First-principles data

In the lab, unstrained CdGa2Se4 (I-4) shows a band gap of 2.43 eV. When CdGa2Se4 (space group P-42m) (on the lattice of MgGa2Se4) is calculated with r2SCAN, the theoretical band gap is 1.56 eV.
When AgCuLa2Pt4Zn4 (space group P2/m) is calculated with r2SCAN, the V/N is 17.9 Å3/atom.